Calculations on LiCuBr2 (space group P-4m2) with PBE+D3(BJ) yield a volume of 21.9 Å³ per atom.
Calculations on TaAlO₄ (space group Cmc2₁, orthorhombic) with PET-OMat-S (machine-learned potential) yield a volume of 12.2 Å³ per atom. When TaAlO4 (C2/m) is measured, the volume is 11.73 Å³/atom (diffraction).
With DFT-r2SCAN, we obtain for Ta₂LuYO₈ (space group C2, monoclinic) (uniaxial strain ε = +2% along [010]) a volume of 12.3 Å³ per atom.
Calculations on Ga₂InP₃ (space group Imm2, orthorhombic) with DFT-PBE yield a volume of 22.6 Å³ per atom.
Calculations on Al₂GaSc₃N₆ (space group Amm2, orthorhombic) ((100) in-plane biaxial strain of +1.2%) with DFT-PBEsol yield a volume of 11.9 Å³ per atom.
With PET-MAD-S 1.6 (machine-learned potential), we obtain for ordered Hg₀.₅Zn₀.₅S (space group P6₃mc, hexagonal) a volume of 22.7 Å³ per atom.
Calculations on wolframite-type WMgO₄ (space group P2/c, monoclinic) ((010) in-plane biaxial strain of -3%) with DFT-r2SCAN yield a volume of 10.6 Å³ per atom. In the lab, unstrained WMgO4 (P2/c) shows a volume of 10.98 Å³/atom (diffraction).
Calculations on ordered Ge₀.₅Si₂.₅N₄ (space group Pm, monoclinic) ((010) in-plane biaxial strain of +2.4%) with DFT-PBEsol yield a volume of 11.3 Å³ per atom.
Calculations on In₅CuSe₈ (space group F4̄3m, cubic) with SevenNet-l3i5 (machine-learned potential) yield a volume of 26.5 Å³ per atom.
Calculations on ordered Sn₀.₅Si₀.₁₂₅Ge₀.₃₇₅ (space group Cm, monoclinic) ((001) in-plane biaxial strain of +3%) with PET-OMAD-S (machine-learned potential) yield a volume of 29.0 Å³ per atom.
Calculations on TaMo3S8 (space group Imm2) (+4.5% biaxial strain in the (010) plane) with GFN1-xTB (tight binding) (remark: doubtful: it relaxed to a cell whose proportions differ from the given one's by over 8%) yield a volume of 18.8 Å³ per atom.
Calculations on WScC₂ (space group P6₃/mmc, hexagonal) with PET-OMat-S (machine-learned potential) yield a volume of 11.2 Å³ per atom.
With DFT-PBE, we obtain for PbSiGe2 (space group R3m) (+0.8% uniaxial strain along [0001]) a volume of 27.4 Å³ per atom.
Calculations on ordered In₀.₂₅Ga₀.₇₅As (space group Cm, monoclinic) with rSCAN yield a volume of 24.2 Å³ per atom.
Calculations on AlN with DFT-PBEsol yield a volume of 10.5 Å³ per atom. In the lab, AlN (P63mc) shows a volume of 10.43 Å³/atom (diffraction).
Calculations on MoWTaTi (space group Cmm2, orthorhombic) ((010) in-plane biaxial strain of -0.8%) with DFT-PBE yield a volume of 16.4 Å³ per atom.